Calculated properties

At the G0W0 with the Bethe-Salpeter equation (from r2SCAN) level, MgNa2SiS4 [Pc] (remark: estimated for the indirect exciton, with the direct one at 4.94 eV) shows a calculated optical band gap (G0W0-BSE) of 4.68 eV.
Experiment gives KNbO3 (Amm2) a density of 4630 kg/m³ (single crystal). According to r²SCAN, rhombohedral perovskite potassium niobate has a mass per unit volume of 4.59 g/cm^3, an energy above the lowest-energy combination of other phases of -65 meV atom⁻¹ and an E_coh of 5.94 eV atom⁻¹.
According to r2SCAN+rVV10, SnPbS2 [Pmc21] (remark: without LO-TO splitting) has an ω_max(Γ) of 296 cm-1.
Experiment gives CdYCsSe3 (Cmcm) an optical gap of 2.54 eV (for light along the 11.1 Å axis, at an unstated temperature, by optical absorption, on a single crystal). At the HSE06 (with r2SCAN's spin-orbit coupling added) level, CdYCsSe3 [Cmcm] (gap: HSE06, wavelength: 589, thickness: 500) shows a calculated Eg (with SOC) of 3.00 eV and a calculated offset of the smallest direct gap above the band gap in the presence of spin-orbit interaction of 0.00 eV.
At the DD-r2SCANH with spin-orbit coupling level, AlAc3O6 [Cmc21] shows a calculated electronic band gap of 6.2 eV.
Experimentally, SrZrO3 (Pnma) has a density of 5.45 g/cm³. According to r²SCAN, SrZrO3 (SZO) [R-3c] has a mass per unit volume of 5.40 g/cm^3, an energy above the lowest-energy combination of other phases of 7 meV atom⁻¹ and an E_coh of 6.79 eV atom⁻¹.
According to r2SCAN, for the best-conducting or the mean polarisation, SnMgCa [Pnma] has an interband onset energy (interband ε₂ = 1, best-conducting or average polarisation) of 0.88 eV.
As measured, TeO2 (P41212) has a formation enthalpy of -77.75 kcal/mol (298 K). At the r2SCAN+D4 level, TeO2 [P212121] shows a ΔHf of -1.1 eV atom⁻¹.
Experimentally, ZnMoO4 (P2/c) has a highest zone-centre phonon of 878 cm⁻¹ (powder, FT-Raman). According to r²SCAN, ZnMoO4 (zinc molybdate) [Fd-3m] (remark: without LO-TO splitting) has an ω_max(Γ) of 984 cm-1.
At the r²SCAN level, GeSi2C3 [Cmc21] (remark: without LO-TO splitting) shows an ω_max(Γ) of 846 cm-1.
According to HSE, BeHCO [P-3m1] has a calculated lowest direct bandgap of 5.32 eV.
At the optB86b-vdW level, SnSrSe2 [Cc] shows a calculated lowest direct bandgap of 0.47 eV.
According to BSE on r2SCAN, BeCH4Cl2 [Ama2] has a linear dichroism in Be K-edge XAS of 18.000 Mb and an E_CBM − E_peak for the first Be K-edge XANES peak (BSE) of 3.7 eV.
At the r2SCAN+rVV10 level, SnHg2Se4 [I-4] shows an electron band mass of 0.09 m₀.
According to LDA, MnMgCs2Br6 [Fm-3m] has an absorption length at 30.4 nm (TDDFT) of 93.9 nm, an absorption length at 58.4 nm (TDDFT) of 14.6 nm, a TD-DFT reflectivity R at λ = 30.4 nm of 0.39 %, a TD-DFT reflectivity R at λ = 58.4 nm of 8.0 % and an attenuation length at λ = 30.4 nm normalized to its value at λ = 58.4 nm of 6.4.
According to Boltzmann equation in PET-MAD, on a structure that the potential relaxed and DFT didn't, LuF3 (lutetium fluoride) [P63/m] (temperature: 300) has a wave-like tunneling fraction of κL at 300 K from the Boltzmann transport equation with a machine learning potential of 5 %, a τ_4ph⁻¹/τ_tot⁻¹ for heat-carrying phonons at T = 300 K (machine-learned potential, Boltzmann equation) of 5 % and a cutoff MFP giving half of the total lattice thermal conductivity at 300 K by the BTE with a machine-learned force field of 24.8 nm.
Experimentally, Ti4O7 (phase not stated) has an optical gap of 0.25 eV (low-temperature phase, absorption onset near 5 um, optical absorption onset). According to HSE, Ti4O7 [C2/m] has a bandgap calculated with the HSE06 hybrid functional of 0.00 eV.
According to an independent-particle absorption spectrum (r2SCAN, shifted to HSE06's gap), CsP5 [Imm2] has a birefringence at 589 nm of 0.715, an optical constant n at 589 nm of 2.40 and a calculated optical absorption edge minus bandgap of 0.33 eV.
At the r2SCAN, for the best-conducting or the mean polarisation level, YPt2Sn [P63/mmc] shows an Epl of the lowest plasmon mode (best-conducting or average polarization) of 13.33 eV.
According to r²SCAN, Hg2Sr3Te2 [R-3m] has a net spin moment of 0.0 μ_B/atom.
According to r2SCAN+rVV10, Bi4BaO6Cl2 [I4/mmm] has a volume of 19 Å^3/atom.
Experiment gives LiInTe2 (I-42d) a density of 4.87 g/cm³ (tetragonal). According to r²SCAN, chalcopyrite LiInTe2 [I-42d] has a mass per unit volume of 4.69 g/cm^3, an energy above the lowest-energy combination of other phases of -39 meV atom⁻¹ and an E_coh of 2.91 eV atom⁻¹.
At the PET-MAD, in a cluster expansion on structures that the potential relaxed and DFT didn't level, Al2OsTc [P4/mmm] (pair: Os Tc) (remark: for two elements that lie mostly apart) shows a disordering temperature from a cluster expansion fitted to a machine-learning potential of 3480 K.
According to r2SCAN+rVV10, Ag2BaGeS4 [I-42m] has an electron DOS mass of 0.24 m₀, a lightest principal electron mass of 0.21 m₀, a heaviest principal electron mass of 0.34 m₀, a splitting between the lowest and next conduction bands at the conduction band minimum of 2.03 eV, a valence-band DOS effective mass of 0.57 m₀ and a hole effective mass in the lightest direction of 0.47 m₀.
At the r2SCAN+rVV10 level, Tl6O2Se [P31m] shows a largest principal effective mass of holes of 0.49 m₀, a separation ΔE between the top valence band and the next lower band at the hole band edge of 0.66 eV, a smallest splitting between the lowest and next conduction bands near the conduction band minimum of 0.32 eV, a smallest energy separation to the next band among states near the valence band maximum of 0.55 eV and an electron effective mass averaged in the layer plane of 0.31 m₀.
According to r²SCAN, K3ScB2O6 [P-3m1] has a net spin moment of 0.0 μ_B/atom.
According to r²SCAN, BeCoNb4 [I422] (remark: the magnetic order is undecided) has a maximum atomic magnetic moment μ_max of 0.48 Bohr magnetons, a μ_0M_s of 0.00 T, a Fermi-level spin polarization magnitude of 0.0 % and an energy of the lowest non-ferromagnetic order relative to the ferromagnetic state of -2.6 meV per magnetic atom.
As measured, K2S2O8 (P-1) has a formation enthalpy of -458.3 kcal/mol (triclinic). At the HSE level, K2S2O8 [P-1] shows a ΔHf of -1.5 eV atom⁻¹.
According to r2SCAN+rVV10, SbS2 [C2/m] has a lowest zone-centre optical mode frequency of 50 cm-1, a top of the phonon spectrum at Γ with the LO–TO correction applied of 479 cm-1 and an average frequency of the IR-active modes of 51 cm-1.
According to the learned potential PET-MAD, ThSe2 (thorium diselenide) [Pnma] has a MLIP energy of the lowest competing structure found relative to the crystal (both relaxed with the same MLIP) of 57 meV atom⁻¹.
According to HSE, CsSbS2 [C2/c] has a calculated electronic band gap of 2.6 eV.
According to r2SCAN+rVV10, Li11Si6As5Te22 [C2] has a mass per unit volume of 4.87 g/cm^3, an energy above the lowest-energy combination of other phases of 38 meV atom⁻¹ and an E_coh of 3.11 eV atom⁻¹.